NiCu3 [R-3m]
functional: PBE
cell length a: 2.534 Å
c: 24.96 Å
density: 8.947 g/cm³
mean nearest-neighbor separation: 2.523 Å
shortest Cu–neighbor distance in the first coordination shell: 2.519 Å
longest Cu–X distance (X = first-shell neighbor): 2.568 Å

rhombohedral perovskite LaGaO3, (0001) plane strained biaxially by +1.5%, remaining dimensions unchanged
functional: PBEsol
remark: without LO-TO splitting
top zone-centre optical mode: 657 cm⁻¹

L12 Pt3Fe
functional: PBE
remark: not the ground state
bulk modulus B: 226 GPa

BiTaSe4 [I41/a]
functional: HSE03
calculated band gap: 0.9 eV

PtSn4 [Ccce]
functional: PBEsol
cell volume per atom: 25 Å3/atom
lab value: volume = 23.39 Å³/atom (diffraction)

TaW3S2Se6 [Pm]
functional: r2SCAN
DOS near EF (about ±0.4 eV): 0.235 states/eV per atom

rock-salt SiC [Fm-3m]
functional: PBEsol
cell length a: 4.037 Å
density: 4.048 g/cm³
mean nearest-neighbor separation: 2.018 Å
lab value: SiC (alpha, P63mc): density = 3.15 g/cm³ (single crystal)

Rb5PF2 [P4/mmm]
functional: PET-MAD-S 1.6+D3(BJ) (machine-learned potential)
ΔHf: -1.6 eV/atom

Ag3SnP7 [P2_1/m], (001) plane strained biaxially by +3%, remaining dimensions unchanged
functional: r2SCAN
remark: doubtful: the k-points may have missed a band edge, or a crossing of bands
electron effective mass: 0.36 m_e

Sr2RuO4 [Fmmm], same cell size and shape as Ca2RuO4
functional: PBEsol
remark: doubtful: the cell's symmetry or starting geometry may have kept it from a lower structure
DOS near EF (about ±0.4 eV): 0.375 states/eV per atom

ordered Sc0.5In0.25Al0.25N [Pmmm], +0.75% biaxial strain parallel to (001)
functional: PBEsol
cell volume per atom: 11 Å3/atom

ordered Cd0.25Hg0.25Zn0.5Te [Cm], uniaxially strained by +3% along [010], zero transverse strain
functional: PBE
mean nearest-neighbor separation: 2.752 Å
shortest Cd–neighbor distance in the first coordination shell: 2.865 Å
longest Cd–X distance (X = first-shell neighbor): 2.877 Å

Ba3BVO7 [P63mc]
functional: PBE+U
ΔHf: -3.0 eV/atom

Fe2Se3O9 [P6_3/m]
functional: r2SCAN
net magnetic moment μ: 0.0 μB/atom

InAl2N3 [Cc], -2.25% biaxial strain parallel to (001)
functional: HSE06@PBE
calculated minimum direct band gap: 3.493 eV

GaSe, sheet
functional: PBE
electron affinity χ: 4.0 eV